| crystal | symmetry | system | functional | remark | result | experimental value |
|---|---|---|---|---|---|---|
| Co2NiSn2S2 | C2/m | +1% uniaxial strain along [001] | MACE-MPA-0 (machine-learned potential) | - | volume per atom 15.9 Å3/atom | - |
| Mg3Pd3As4 | P-43m | - | AM05 | doubtful | mean density of states in a window of roughly ±0.2 eV centred on EF 0.536 states/eV per atom | - |
| MoSeTe | - | sheet | Stillinger-Weber (force field) | - | frequency of the lowest Γ-point optical mode (negative values denote imaginary frequencies) 136.4 cm^-1 | - |
| DyBi2O4F | P4/mmm | - | SevenNet-l3i5 (machine-learned potential) | - | formation enthalpy -2.20 eV atom⁻¹ | - |
| Nb2O5 | Pmmn | - | DFT-PBEsol | - | total energy with respect to the I4/mmm structure -136.2 meV per atom | - |
| Si2GeO6 | C222 | -1% uniaxial strain along [100] | DFT-PBEsol | - | volume per atom 14.6 Å3/atom | - |
| yttrium titanium oxysulfide | I4/mmm | at 4 GPa | DFT-PBEsol | - | calculated energy band gap 0.71 eV | Y2Ti2O5S2 (Ruddlesden-Popper type layered perovskite, tetragonal, I4/mmm) at ambient pressure: band gap = 1.9 eV (powder, UV-vis diffuse reflectance spectroscopy) |
| MnFeRh2 | P4/mmm | - | DFT-PBEsol | - | formation enthalpy -0.06 eV atom⁻¹ | - |
| ScNbN2I2 | P-6m2 | - | DFT-PBE | - | mean density of states in a window of roughly ±0.2 eV centred on EF 0.608 states/eV per atom | - |
| BST 50/50 | I4mm | - | DFT (r2SCAN) | - | cell length a 5.587 Å; c 7.984 Å; crystallographic density Dx 5.552 g/cm^3; mean distance to the closest neighbouring atom 2.093 Å | - |
| W3S5Se | - | 2D form, +1.5% uniaxial strain along a shortest lattice vector | DFT-PBE | doubtful | E_vac − E_CBM 3.81 eV | - |
| K4ZnBiAs | R3m | +1% biaxial strain in the (10-10) plane, other dimensions held | DFT-PBE | - | ΔE vs. the undeformed cell 0.837 meV per atom; mean in-plane stress σ∥ (positive = tensile) 0.313 GPa | - |